Formula  Symmetry  Case  Theory  Result  measured
CaB2O4  P63  -  r2SCAN  formation energy -2.90 eV atom⁻¹  CaB2O4 (Pbcn): formation enthalpy -2030.9 kJ/mol (single crystal, 298 K)
rhombohedral lanthanum aluminum oxide  R-3c  -  r2SCAN  V/N 10.9 Å³/atom  volume 11.05 Å³/atom (diffraction)
LiMg4B3N6  Im-3m  -  PBE  crystal density 2.46 g/cc; formation energy with respect to competing phases 212 meV/atom; energy of cohesion 4.88 eV atom⁻¹  -
dicalcium cuprate (Ca2CuO3)  Immm  -  r2SCAN  V/N 12.4 Å³/atom  volume 12.56 Å³/atom (diffraction)
K10Pd5Cl24  P4/mmm  -  HSEsol  theoretical minimum direct band gap 1.71 eV; crystal density 2.72 g/cc; formation energy with respect to competing phases 14 meV/atom  -
TaRh2B2  P3_1  nonmagnetic calculation  PBE  V/N 12.4 Å³/atom  -
Mn2RhBe3  P6_3/mmc  -  r2SCAN  formation energy -0.35 eV atom⁻¹  -
YbAuIn  P-62m  -  r2SCAN  magnetic moment 0.00 μB/atom  -
ThSCl2  Pnma  no spin  r2SCAN+D4  V/N 24.1 Å³/atom  -
LaIrC2  Cc  -  r2SCAN  magnetic moment 0.00 μB/atom  -
NaI·2H2O  P-1  -  r2SCAN+rVV10  V/N 14.8 Å³/atom  volume 15.19 Å³/atom (100 K, diffraction)
Cs2SrSn4  C2/m  -  r2SCAN  V/N 45.0 Å³/atom  -
AgSnF6  P-1  -  r2SCAN+rVV10  site magnetic moment (max.) 0.62 Bohr magnetons; μ_0M_s 0.00 T; energy gain of the FM state over the most stable alternative spin configuration -2 meV per magnetic atom  -
CsRbO  R-3m  -  r2SCAN  V/N 30.5 Å³/atom  -
SrGaGe  P6_3/mmc  -  r2SCAN  crystal density 5.11 g/cc; energy of cohesion 3.47 eV atom⁻¹; total DOS at the Fermi energy 0.33 per eV per atom  -
tolbachite (copper dichloride)  -  -  r2SCAN+D4  crystal density 3.44 g/cc; formation energy with respect to competing phases -154 meV/atom  density 3.4 g/cm³ (monoclinic, 298 K)